## BiCuSeO (No. 129), neutral vacancy on the bismuth sublattice, 32-atom cell, from the pure elements
PBE+D4 results
remark: doubtful: it includes the strain energy of another functional's geometry
formation energy: 2.19 eV

## NbMo5(010) (No. 65), 8.9 Å film
GGA-PBE results
work function: 4.53 eV

## VPdNi(110) (No. 44), 6.5 Å film
GGA-PBE results
computed band gap: 0.00 eV

## Ni2Ge3(10-10) (No. 164), 3.5 Å film
GGA-PBE results
mean distance to the nearest neighbour: 2.334 Å
distance between the film's outermost nuclei: 2.508 Å
shortest distance between two atoms: 2.324 Å

## ZrSSe (P63mc)
PBE+D3(BJ) results
volume: 22.8 Å³ per atom

## wurtzite GaN (P63mc), O substituting for N, under -0.75% of biaxial strain in the (0001) plane, 1 in 18
GGA-PBEsol results
computed widest gap near the Fermi level: 1.646 eV
computed gap between filled and empty levels: 0.000 eV
expt.: undoped GaN (P63mc): band gap 3.39 eV (bulk)

## GeSiCSn(11-20) (No. 156), 3.7 Å film
LDA results
remark: doubtful: it includes the strain energy of another functional's geometry
surface energy: 0.87 J/m²

## CoNiSnSi(110) (No. 99), 4.5 Å film
LDA results
work function: 4.77 eV

## wurtzite InP (P63mc)
HSEsol results
computed widest gap near the Fermi level: 1.287 eV
computed gap between filled and empty levels: 1.287 eV
expt.: InP (P63mc): band gap 1.42 eV (nanostructure, 300 K, photoluminescence)

## ordered W0.5Mo0.5SSe (No. 8)
HSE03 results
computed smallest direct gap: 1.746 eV
expt.: W0.5Mo0.5SSe (alloy, P63/mmc): optical gap 1.74 eV (nanostructure, UV-Vis absorbance)

## ordered Ga0.125Al0.875As (No. 12), neutral vacancy on the aluminum sublattice (site 4 of 4), 32-atom cell
GGA-PBEsol results
mean outward shift of the defect site's first shell of neighbours: 0.026 Å
largest shift of a host atom: 0.212 Å

## Si5Ge4Sn (Imm2), Sb substituting for Ge (next to 4 Ge), 1 in 20
GGA-PBE results
computed gap between filled and empty levels: 0.000 eV
computed widest gap near the Fermi level: 0.221 eV

## ZrMoS4 (No. 187), neutral vacancy on the sulfur sublattice (next to 3 Mo), 54-atom cell
LDA results
density of states within about 0.4 eV of the Fermi level: 0.263 states/eV per atom

## H2Cd2O2BrCl (P3m1), (11-20) surface, 9.2 Å film
HSE results
ionization potential: 7.60 eV

## ordered Mg0.5Cd0.25Zn0.25O (No. 156)
PBE0 results
computed widest gap near the Fermi level: 3.079 eV
computed gap between filled and empty levels: 3.079 eV

## beta-Si3N4
r²SCAN results
remark: doubtful: it includes the strain energy of another functional's geometry
formation energy: -1.33 eV per atom
expt.: formation enthalpy -1.226 eV/atom (powder, 298.15 K, fluorine combustion calorimetry)

## scheelite LaNbO4
GGA-PBEsol results
lattice constant a: 5.373 Å
lattice constant c: 11.51 Å
density: 5.915 g/cm³
mean distance to the nearest neighbour: 1.970 Å
shortest distance between two atoms: 1.867 Å
expt.: LaNbO4 (monoclinic, C2/c): density 5.906 g/cm³ (powder, X-ray density, XRD unit cell)

## RbNiFeAs2(100) (No. 119), 3.8 Å film
LDA results
remark: doubtful
work function: 4.33 eV

## B2PN (No. 8)
GGA-PBEsol results
remark: doubtful
mean electron effective mass: 0.40 electron masses

## TaNbCN(11-20) (No. 160), 7.8 Å film
GGA-PBE results
work function: 3.89 eV

## LiSnSb(100) (No. 36), 6.4 Å film
GGA-PBEsol results
ionization potential: 3.97 eV

## Na4SbVAs4 (I222), (010) surface, 14.0 Å film
GGA-PBE results
electron affinity: 3.67 eV

## AuGa2 (Fm-3m), (110) surface, 4.4 Å film
GGA-PBE results
mean distance to the nearest neighbour: 2.676 Å
distance between the film's outermost nuclei: 2.230 Å
shortest distance between two atoms: 2.676 Å

## MgTiO3 (C2/m), (001) surface, 6.4 Å film
r²SCAN results
mean distance to the nearest neighbour: 1.908 Å
distance between the film's outermost nuclei: 4.230 Å
shortest distance between two atoms: 1.792 Å

## PdCd3 (No. 221)
GGA-PBEsol results
lattice constant a: 4.160 Å

## H2CdO2 (P-3m1), Ga substituting for Cd, 1 in 9
r²SCAN results
computed widest gap near the Fermi level: 2.136 eV
computed gap between filled and empty levels: 0.000 eV
expt.: H2CdO2 (P-3m1): band gap 4.45 eV (nanostructure, 40 nm, optical absorption)

## NiAg2Cu2Al5(010) (No. 8), 8.2 Å film
r²SCAN results
remark: doubtful
density of states within about 0.2 eV of the Fermi level: 0.308 states/eV per atom

## TiW(001) (No. 11), 20.5 Å film
LDA results
remark: doubtful: it includes the strain energy of another functional's geometry
surface energy: 2.60 J/m²

## Hf2Ti3CN4 (No. 160), sulfur replacing nitrogen (site 1 of 4), 25% S
rSCAN results
density of states within about 0.4 eV of the Fermi level: 0.373 states/eV per atom

## PbCdTe2 (No. 166), bromine replacing tellurium, 1 in 14
GGA-PBEsol results
substitution energy: -0.85 eV

## BaCaTiNbO6 (No. 99)
GGA-PBE results
remark: doubtful: the cell and its end members may not have kept one structure
energy of mixing from Ba2TiNbO6 and Ca2TiNbO6 in the P4/mmm structure: -1.558 meV/atom

## Pb3ZrTi2O9 (No. 8), neutral vacancy on the titanium sublattice (6-fold site), 30-atom cell
GGA-PBEsol results
mean outward shift of the defect site's first shell of neighbours: 0.220 Å
largest shift of a host atom: 1.168 Å